Simulation summary

hybrid DFT (HSE06) run on Co2Al2Sn (space group P-3m1, trigonal) (remark: doubtful: it includes the strain energy of another functional's geometry) finished: formation energy = -0.08 eV atom⁻¹
DFT (r2SCAN) run on Ga4Al3As3Sb4 (space group R3m, rhombohedral) finished: formation energy = -0.32 eV atom⁻¹
DFT (LDA) run on HfFe4Zn2Ge (space group P4/mmm) finished: average DOS within approximately ±0.2 eV of the Fermi level = 1.038 states/eV per atom, DOS spin polarization near E_F = -42.91 %, max. atomic spin moment m_s = 1.270 μB
rVV10 run on C2N4O4S3 (space group C2/c) finished: volume = 14.8 A^3/atom [measured: volume = 15.61 Å³/atom (293 K, diffraction)]
DFT (PBEsol) run on ordered Hf0.6Ti0.4O2 (space group R-3m, rhombohedral) finished: harmonic average of the effective mass of holes over crystal directions = 0.700 mₑ
PET-MAD-S 1.6 (machine-learned potential) run on Sc5AgSe8 (space group I-4, tetragonal) finished: frequency of the lowest Γ-point optical mode (negative values denote imaginary frequencies) = -79.46 1/cm
PET-OMat-S (machine-learned potential) run on Nb5Se4 (space group I4/m), +0.75% shear strain between [001] and [100] finished: elastic strain energy = 0.219 meV atom⁻¹, τ = 0.482 GPa
TM run on CoMo2Si2 (space group C2/m) finished: average DOS within approximately ±0.2 eV of the Fermi level = 0.678 states/eV per atom
hybrid DFT (HSE06) run on Gd2S3-type Sc2O3 finished: volume = 10.4 A^3/atom [measured: Sc2O3 (Ia-3): volume = 11.80 Å³/atom (diffraction)]
HSE12 run on MoN (space group P6_3/mmc, hexagonal), +1.5% [0001]/[11-20] shear strain finished: average DOS within approximately ±0.2 eV of the Fermi level = 0.247 states/eV per atom, elastic strain energy = 1.953 meV atom⁻¹, τ = 4.242 GPa
DFT (r2SCAN) run on Ti2W3Ni (space group C2), at 2 GPa finished: average DOS within approximately ±0.2 eV of the Fermi level = 0.825 states/eV per atom
Stillinger-Weber (force field) run on Hg6S2SeTe3 (space group P3m1, trigonal) finished: G_VRH = 16.22 GPa, polycrystalline Young's modulus (Hill) = 43.86 GPa, elastic tensor component C11 = 70.81 GPa, elastic tensor component C12 = 38.36 GPa, elastic tensor component C13 = 36.75 GPa, elastic tensor component C33 = 79.07 GPa